SrVF6 [R-3m], -1% biaxial strain in the (11-20) plane by HSE06 => total magnetic moment per atom 0.12 Bohr magnetons per atom
LaFe2Al [R-3m] by PBEsol => total magnetic moment per atom 0.76 Bohr magnetons per atom
VRu2Si [Fm-3m] by r²SCAN-L (remark: not the ground state) => total magnetic moment per atom 0.25 Bohr magnetons per atom
Pt2Co3 [R-3m] by PBEsol => total magnetic moment per atom 1.18 Bohr magnetons per atom
SrMn2NAs [Cmcm] by r²SCAN50 => total magnetic moment per atom 0.00 Bohr magnetons per atom
Fe5Pb [P-3m1] by optB88-vdW => total magnetic moment per atom 1.93 Bohr magnetons per atom
Fe2CoGe [P4/mmm] by LDA (VWN) => total magnetic moment per atom 1.31 Bohr magnetons per atom; vs experiment: Fe2CoGe (F-43m): saturation moment per atom 1.35 μB (polycrystal, 5 K, SQUID magnetometry at 5 T)
Zr3MnO [Pm-3m], uniaxially strained by -3% along [110] by PBEsol+U => total magnetic moment per atom 0.73 Bohr magnetons per atom
tau-MnAl [P4/mmm], -2.4% biaxial strain in the (110) plane, other dimensions held by SCAN => total magnetic moment per atom 1.27 Bohr magnetons per atom
K2NiF2Br2 [C2/m] by r²SCAN => total magnetic moment per atom 0.29 Bohr magnetons per atom
Ba2CaRuSe6 [I4/m] by mBEEF => total magnetic moment per atom 0.00 Bohr magnetons per atom
Mn2FeGe [F-43m] by HSE06 => total magnetic moment per atom 2.81 Bohr magnetons per atom
SrMn2Cl6 [P-31m] by HSE06 => total magnetic moment per atom 1.11 Bohr magnetons per atom
VNiIrPt [Pmmm] by PBEsol => total magnetic moment per atom 0.07 Bohr magnetons per atom
MnSn2 [I4/mcm] by HSE06 => total magnetic moment per atom 1.31 Bohr magnetons per atom
Co4Si [I4/m], ε = -1.5% along [001], all other strain components zero by BEEF-vdW => total magnetic moment per atom 0.94 Bohr magnetons per atom
CrAu3 [Pm-3m] by PBEsol => total magnetic moment per atom 1.12 Bohr magnetons per atom
SrCo3Al2 [P6/mmm] by HSE06 => total magnetic moment per atom 0.83 Bohr magnetons per atom
Cs2MoOCl5 [I4mm] by TASK => total magnetic moment per atom 0.11 Bohr magnetons per atom
TiCo2Ni [Cmmm] by PBEsol => total magnetic moment per atom 0.40 Bohr magnetons per atom
FeIr4 [R-3m] by LDA => total magnetic moment per atom 0.37 Bohr magnetons per atom
Mg2Co3Ga [R-3m], (0001) plane strained biaxially by +2% by LDA (VWN) => total magnetic moment per atom 0.57 Bohr magnetons per atom
L10 CoPt by LDA => total magnetic moment per atom 1.10 Bohr magnetons per atom; vs experiment: net moment 1.2 μB/atom
NiSnF6 [R-3], -3% uniaxial strain along [0001] by LDA => total magnetic moment per atom 0.25 Bohr magnetons per atom
FeAl (iron monoaluminide) [Imma], (001) plane strained biaxially by +1% by HSE06 (remark: doubtful: it relaxed to a cell whose proportions differ from the given one's by over 8%) => total magnetic moment per atom 1.27 Bohr magnetons per atom
ScMnCuPt [F-43m] by LDA => total magnetic moment per atom 0.98 Bohr magnetons per atom
NbMoSeTe3 [P3m1], (0001) plane strained biaxially by -1.5% by LDA => total magnetic moment per atom 0.00 Bohr magnetons per atom
Pd5Ni [P4/mmm] by BEEF-vdW => total magnetic moment per atom 0.39 Bohr magnetons per atom
Ba2CrNbO6 [Fm-3m] by HSE06 (remark: not the ground state) => total magnetic moment per atom 0.30 Bohr magnetons per atom
V2MnFe [Fm-3m] by WC (remark: doubtful) => total magnetic moment per atom 0.22 Bohr magnetons per atom
TiCu [Pmma] by optB86b-vdW => total magnetic moment per atom 0.13 Bohr magnetons per atom
Pd2Fe7 [P-31m] by PBEsol => total magnetic moment per atom 2.14 Bohr magnetons per atom